Within Meep, on r2SCAN with the gap of HSE06, MgSbF$_5$ [C2/c] is found to have a wire-grid extinction ratio at 193 nm of 10.0 dB and a wire-grid transmittance at 193 nm of 51 %.

NiLaGe$_2$ [Cmcm] was studied in r²SCAN, where its formation energy equals -0.81 eV per atom.

Within r2SCAN+rVV10, NdNa$_3$Br$_6$ [R$\bar{3}$] (remark: 4f moments left out) is found to have a net magnetic moment of 0.00 μB per atom.

Within r²SCAN, Y6CoBi2 [P-62m] is found to have a bulk modulus of 59 GPa.

NiMgLa$_2$O$_6$ [C2/m] was studied in r2SCAN+U, where its density equals 6.65 g/cm³ and its energy above competing phases equals -8 meV/atom.

Within PBE0, LaPbCsF$_6$ [P3] is found to have an electronic permittivity of 2.67, a lowest optical vibration at Γ of 36 cm⁻¹ and a highest vibration at Γ, with the longitudinal shift of 392 cm⁻¹.

Within r²SCAN, NaTaN2 [R-3m] (gap: HSE06, wavelength: 589, thickness: 500) is found to have a calculated Kane energy of the transition across the least direct gap of 3.93 eV.

Experiment gives PdTe2 (P-3m1) a volume of 23.90 Å³/atom (113 K, diffraction). CdI2-type palladium ditelluride was studied in rev-vdW-DF2, where its volume equals 24.7 Å³ per atom.